According to rev-vdW-DF2, ordered W₀.₂₅Mo₀.₇₅S₀.₅Te₁.₅ (#44) (-1.5% uniaxial strain along [100]) has an atomic volume of 23.4 Å³ per atom.
According to GFN1-xTB (tight binding), ordered Hf₀.₂₅Ti₀.₇₅O₂ (#65) (-0.5% biaxial strain in the (001) plane) has an atomic volume of 9.6 Å³ per atom.
At the PET-OMAD-S (machine-learned potential) level, ordered In₀.₅Ga₀.₅As (#156) shows an atomic volume of 25.5 Å³ per atom.
According to DFT (PBEsol), pyrite-type SiP2 (Pa-3) has an atomic volume of 15.4 Å³ per atom. As measured, SiP2 (Pa-3) has a volume of 15.28 Å³/atom (diffraction).
At the r2SCAN meta-GGA level, GeO₇SiY₂ (#8) shows an atomic volume of 13.6 Å³ per atom.
At the rev-vdW-DF2 level, ordered In₀.₅Ga₀.₅S₀.₁₂₅Se₀.₈₇₅ (#6) shows an atomic volume of 26.9 Å³ per atom.
At the DFT (PBE) level, IrMoSe₂Te₂ (#10) shows an atomic volume of 22.6 Å³ per atom.
According to PET-OMAD-S (machine-learned potential), AuNaO₈Re₂ (#82) (at 4.5 GPa) has an atomic volume of 12.5 Å³ per atom.
At the DFT (PBE) level, Au₂Bi₅ (#139) (at 8 GPa) shows an atomic volume of 24.8 Å³ per atom.
At the RPBE level, 3C-SiC (F-43m) shows an atomic volume of 10.7 Å³ per atom. In experiments on it, the volume is 10.35 Å³/atom (diffraction).
According to MACE-MPA-0 (machine-learned potential), AsIn₂N (#31) (+2.4% biaxial strain in the (001) plane) has an atomic volume of 22.2 Å³ per atom.
According to DFT (PBEsol), O₇TeZn₄ (#216) has an atomic volume of 13.4 Å³ per atom.
According to PBE+U, GdTi4Cu8 (I4/mmm) has an atomic volume of 15.0 Å³ per atom.
At the DFT (PBEsol) level, S₅TaV (#107) shows an atomic volume of 30.9 Å³ per atom.
According to DFT (PBE), CO₈Si₂Sn (#5) (+1.5% biaxial strain in the (010) plane) has an atomic volume of 13.0 Å³ per atom.
According to DFT (PBEsol), alpha-CaF₂ (+2% biaxial strain in the (001) plane) has an atomic volume of 13.7 Å³ per atom. Measurements on unstrained CaF2 (Fm-3m) find a volume of 13.59 Å³/atom (diffraction).